When L12 Au3Ni (space group Pm-3m) (at 4 GPa) is calculated with PBE (remark: without LO-TO splitting), the highest optical phonon frequency at Γ is 172 1/cm.
When L10 iron palladium (external pressure of 5 GPa) is calculated with r2SCAN (remark: without LO-TO splitting), the highest optical phonon frequency at Γ is 263 1/cm.
When trigonal Se (space group P3221) is calculated with optB88-vdW (remark: without LO-TO splitting), the highest optical phonon frequency at Γ is 197 1/cm. When it is measured, the highest zone-centre phonon is 237 cm⁻¹ (trigonal, A1 Raman).
We ran PBEsol on cesium silver antimony chloride double perovskite (space group Fm-3m, no. 225) (under +3.6% shear between [110] and [001]) (remark: without LO-TO splitting) and found that its highest optical phonon frequency at Γ is 269 1/cm. As measured, unstrained Cs2AgSbCl6 (Fm-3m) has a highest zone-centre phonon of 288 cm⁻¹ (powder, Raman).
We ran PBEsol on LiCaGaAs2 (space group P3m1) (-2.4% biaxial strain in the (0001) plane) (remark: without LO-TO splitting) and found that its highest optical phonon frequency at Γ is 409 1/cm.
When Ga3AsSb2 (space group Imm2) is calculated with PET-OMAD-S (machine-learned potential) (remark: without LO-TO splitting), the highest optical phonon frequency at Γ is 246 1/cm.
When Hf2MgO5 (space group Cmcm, no. 63) is calculated with MACE-MPA-0 (machine-learned potential) (remark: without LO-TO splitting), the highest optical phonon frequency at Γ is 682 1/cm.
When Hg2SeTe (space group R3m, no. 160) is calculated with SevenNet-l3i5 (machine-learned potential) (remark: without LO-TO splitting), the highest optical phonon frequency at Γ is 150 1/cm.
When VHfN2 (space group P-6m2, no. 187) (biaxial ε_∥ = +1.2%, (0001) plane) is calculated with PET-OMat-S (machine-learned potential) (remark: without LO-TO splitting), the highest optical phonon frequency at Γ is 662 1/cm.
When Ge5SnN8 (space group I-4) is calculated with PET-OMat-S (machine-learned potential) (remark: without LO-TO splitting), the highest optical phonon frequency at Γ is 808 1/cm.
We ran PBEsol on Hg4Ni (space group Im-3m, no. 229) (external pressure of 6 GPa) (remark: without LO-TO splitting) and found that its highest optical phonon frequency at Γ is 257 1/cm.
We ran MACE-MPA-0 (machine-learned potential) on NaAuCl2 (space group P3m1) (remark: without LO-TO splitting) and found that its highest optical phonon frequency at Γ is 229 1/cm.
We ran PBE+D3(BJ) on GaInSeTe (space group P-6m2, no. 187) (remark: without LO-TO splitting) and found that its highest optical phonon frequency at Γ is 288 1/cm.
When L11 CuNi (space group R-3m, no. 166) (external pressure of 1.5 GPa) is calculated with PBEsol (remark: without LO-TO splitting), the highest optical phonon frequency at Γ is 303 1/cm.
We ran PET-OMAD-S (machine-learned potential) on Ti2HfCN2 (space group P3m1, no. 156) (remark: without LO-TO splitting) and found that its highest optical phonon frequency at Γ is 653 1/cm.
We ran PBEsol on Al3GaN4 (space group P-4m2, no. 115) (external pressure of 15 GPa) (remark: without LO-TO splitting) and found that its highest optical phonon frequency at Γ is 872 1/cm.
We ran SevenNet-l3i5 (machine-learned potential) on GaAlBaO3F2 (space group P-62c, no. 190) (remark: without LO-TO splitting) and found that its highest optical phonon frequency at Γ is 747 1/cm.
When CaSnNCl (space group R3m) is calculated with PET-MAD-S 1.6 (machine-learned potential) (remark: without LO-TO splitting), the highest optical phonon frequency at Γ is 479 1/cm.
We ran PBEsol on InScLuN3 (space group Imm2, no. 44) (remark: without LO-TO splitting) and found that its highest optical phonon frequency at Γ is 540 1/cm.
We ran GFN1-xTB (tight binding) on In4NPAs2 (space group P-42m, no. 111) (remark: without LO-TO splitting) and found that its highest optical phonon frequency at Γ is 376 1/cm.
When YInGa6N8 (space group C2/m) is calculated with SevenNet-0 (machine-learned potential) (remark: without LO-TO splitting), the highest optical phonon frequency at Γ is 634 1/cm.
We ran SevenNet-0 (machine-learned potential) on Zn2SSe (space group P3m1, no. 156) (uniaxial strain ε = -1% along [11-20]) (remark: without LO-TO splitting) and found that its highest optical phonon frequency at Γ is 262 1/cm.
When Al2ScLaO6 (space group P4/mmm, no. 123) is calculated with MACE-MPA-0 (machine-learned potential) (remark: without LO-TO splitting), the highest optical phonon frequency at Γ is 852 1/cm.
When Zn2CdMgO4 (space group Amm2, no. 38) is calculated with PBE (remark: without LO-TO splitting), the highest optical phonon frequency at Γ is 554 1/cm.